Crystal & Symmetry & Case & Functional & Atomic volume [Å³ per atom] & experimental value \\
\hline
orthorhombic CaTiAsBr & Pmm2 & - & PET-OMat-S (machine-learned potential) & 24.0 & - \\
tetragonal TaVSe$_5$ & I4mm & under 1.5 GPa pressure & DFT (PBEsol) & 35.0 & - \\
orthorhombic WTeMo$_2$O$_{12}$ & Imm2 & - & PET-MAD-S 1.6 (machine-learned potential) & 13.7 & - \\
rhombohedral SiGe & R$\bar{3}$m & ε$_{biax}$ = +1% in the (10$\bar{1}$0) plane & DFT (PBE) & 22.4 & - \\
Ge4SSeTe2 & Pm & -0.5% biaxial strain in the (010) plane & PET-MAD-S 1.6 (machine-learned potential) & 25.7 & - \\
RuNi3CuAl5 & P4mm & - & DFT (PBEsol) & 12.3 & - \\
orthorhombic CdVO$_3$ & Cmcm & - & DFT (r2SCAN) & 16.3 & CdVO3 (Pnma): volume = 13.39 Å³/atom (diffraction) \\
ScInSiGeO7 & P1 & -2.4% biaxial strain in the (001) plane & SevenNet-0 (machine-learned potential) & 12.4 & - \\
Ti2HfTa2Si5 & R3m & - & DFT (PBE) & 17.3 & - \\
tetragonal Mn$_6$PbGaC$_2$ & P4/mmm & - & DFT (PBE) & 11.8 & - \\
Ca2V3Ag2O10 & I4/mmm & - & PBE+U & 11.8 & - \\
rhombohedral Sc$_2$GaAlO$_6$ & R3 & under 10 GPa pressure & DFT (PBEsol) & 9.7 & - \\
cubic Mg$_3$Cu$_3$Sb$_4$ & P$\bar{4}$3m & - & DFT-LDA & 23.6 & - \\
tetragonal PtPbSeTe & P4/mmm & - & PET-OMAD-S (machine-learned potential) & 23.9 & - \\
monoclinic Ni$_2$GeSi & P2$_1$/m & +1% uniaxial deformation along [010] & SevenNet-0 (machine-learned potential) & 12.9 & - \\
tetragonal PbSi$_7$ & I$\bar{4}$2m & - & PET-MAD-S 1.6 (machine-learned potential) & 22.2 & - \\
cubic Sc$_3$InN$_4$ & Pm$\bar{3}$m & - & PET-MAD-S 1.6 (machine-learned potential) & 11.7 & - \\
orthorhombic AgGaSTe & Fmmm & under 1 GPa pressure & DFT (PBEsol) & 20.7 & - \\
Pr2O3 & P-3m1 & +3% uniaxial strain along [1-100] & SevenNet-0 (machine-learned potential) & 16.2 & unstrained Pr2O3 (P321): volume = 15.40 Å³/atom (diffraction) \\
B2 rhodium aluminide & Pm$\bar{3}$m & - & SevenNet-0 (machine-learned potential) & 13.6 & - \\
tetragonal potassium tetrachloropalladate(II) & P4/mmm & - & DFT (r2SCAN) & 29.2 & volume = 28.77 Å³/atom (diffraction) \\
tetragonal WSeO$_6$ & P4mm & - & DFT (r2SCAN) & 13.2 & - \\
tetragonal PtHgSeTe & P4/mmm & - & PET-OMAD-S (machine-learned potential) & 21.8 & - \\
rhombohedral Co$_3$NiCu & R3m & +0.8% uniaxial deformation along [0001] & SevenNet-0 (machine-learned potential) & 11.2 & - \\
tetragonal TeSe$_3$ & P4/mmm & - & DFT-LDA & 23.5 & - \\
orthorhombic Ta$_2$NbW$_3$ & Cmmm & ε$_{biax}$ = -1% in the (001) plane & DFT (r2SCAN) & 16.7 & - \\
cubic HfSb & Pm$\bar{3}$m & - & DFT (PBE) & 22.3 & - \\
hcp ruthenium & - & ε$_{biax}$ = +2.25% in the (10$\bar{1}$0) plane & DFT (PBE) & 14.2 & unstrained Ru (P63/mmc): volume = 13.57 Å³/atom (diffraction) \\
SnZr2CGe2 & I-4m2 & - & DFT (PBEsol) & 23.2 & - \\
Al2AsPO8 & I-4 & +2.4% biaxial strain in the (001) plane & DFT (PBEsol) & 16.7 & - \\
rhombohedral Sc$_2$InAl$_2$N$_5$ & R$\bar{3}$m & - & PET-MAD-S 1.6+D3(BJ) (machine-learned potential) & 10.2 & - \\
hexagonal Ag$_6$PAs & P$\bar{6}$m2 & - & DFT (PBE) & 18.8 & - \\